Within r2SCAN, half-Heusler ScPdSb (F-43m) is found to have a G of 51 GPa and a Young modulus of 132 GPa. spinel Cu2GeO4 was studied in r2SCAN, where its density equals 5.79 g/cm^3 and its atomisation energy per atom equals 4.47 eV/atom. ZnF2 (zinc(II) fluoride) (P3_121, No. 152) was studied in PBE, where its density equals 2.97 g/cm^3, its formation energy with respect to competing phases equals 84 meV/atom and its atomisation energy per atom equals 3.35 eV/atom. Measurements on ZnF2 (P42/mnm) find a cohesive energy of 244.8 kcal/mol. Measurements on ZnF2 (rutile, P42/mnm) find a density of 4.95 g/cm³ (296 K, X-ray density). Within r2SCAN, Tl3AsO4 (P-43m) is found to have a magnetic moment per atom of 0.00 μ_B/atom. Ga4SeS5 (P1) was studied in a fit to the RPA's screening (on r2SCAN's bands), where its screening wave vector equals 1.25 Å⁻¹. Within r2SCAN+U+rVV10, Rb2CrCl6 (Fm-3m, No. 225) is found to have a volume per atom of 25.8 Å3/atom. Within r2SCAN+U+rVV10, Cr(OH)Cl2·H2O (Cm) is found to have a volume per atom of 12.9 Å3/atom. LiAgPdI6 (C2, No. 5) was studied in HSE06, where its calculated VBM–CBM gap equals 0.34 eV. Within rev-vdW-DF2, alpha-stannous sulfide is found to have a calculated VBM–CBM gap of 0.22 eV. Experiment gives SnS (Pnma) a band gap of 1.07 eV (orthorhombic, ceramic). CeCu2Si2 (I4/mmm, No. 139) (non-spin-polarized) was studied in r2SCAN, where its volume per atom equals 16.1 Å3/atom. Experiment gives CeCu2Si2 (I4/mmm) a volume of 16.59 Å³/atom (198 K, diffraction). K2ZnCrF6 (P4/mmm, No. 123) was studied in r2SCAN+U, where its maximum local magnetic moment equals 3.15 μB, its J_s equals 0.00 T and its energy advantage of parallel spin alignment over the best alternative arrangement equals -5 meV per magnetic atom. Within r2SCAN+U, KBaCo2O4 (I-4, No. 82) is found to have a calculated VBM–CBM gap of 0.91 eV. Y4CuFe2O12 (P-1, No. 2) was studied in r2SCAN+U, where its maximum local magnetic moment equals 3.29 μB, its J_s equals 0.00 T and its energy advantage of parallel spin alignment over the best alternative arrangement equals -2 meV per magnetic atom. TlSrIO6 (P-6c2) was studied in r2SCAN, where its volume per atom equals 15.5 Å3/atom. Within DD-r2SCANH with spin-orbit coupling, K3Ta3O6(BO3)2 (P-62m, No. 189) is found to have a bandgap difference (lowest direct − fundamental, DD-r2SCANH) of 0.18 eV. Within HSEsol, InIBr2 (C2/m, No. 12) is found to have a calculated VBM–CBM gap of 3.22 eV. Within r2SCAN, Sr2BiCoO6 (P-1, No. 2) is found to have a volume per atom of 13.2 Å3/atom. RbKS (P-43m, No. 215) was studied in mBJ, where its calculated TB-mBJ direct–fundamental bandgap difference ΔE_g equals 0.00 eV. LaPd2Al3 (P6/mmm, No. 191) was studied in r2SCAN, where its magnetic moment per atom equals 0.00 μ_B/atom. Mg4CdZnN4 (R-3m, No. 166) was studied in r2SCAN, where its magnetic moment per atom equals 0.00 μ_B/atom. Within r2SCAN, Ba2Pa2O7 (I4/mmm) is found to have a density of 6.67 g/cm^3, a formation energy with respect to competing phases of 111 meV/atom and an atomisation energy per atom of 6.89 eV/atom. Within r2SCAN, VRe5B3 (C222, No. 21) (non-spin-polarized) is found to have a volume per atom of 11.3 Å3/atom. Within HSE06, Na2C2O4 (sodium ethanedioate) (Immm, No. 71) is found to have a magnetic moment per atom of 0.00 μ_B/atom. Within r2SCANh, monoclinic nickel diphosphide is found to have a volume per atom of 14.6 Å3/atom. In experiments on it, the volume is 14.50 Å³/atom (diffraction).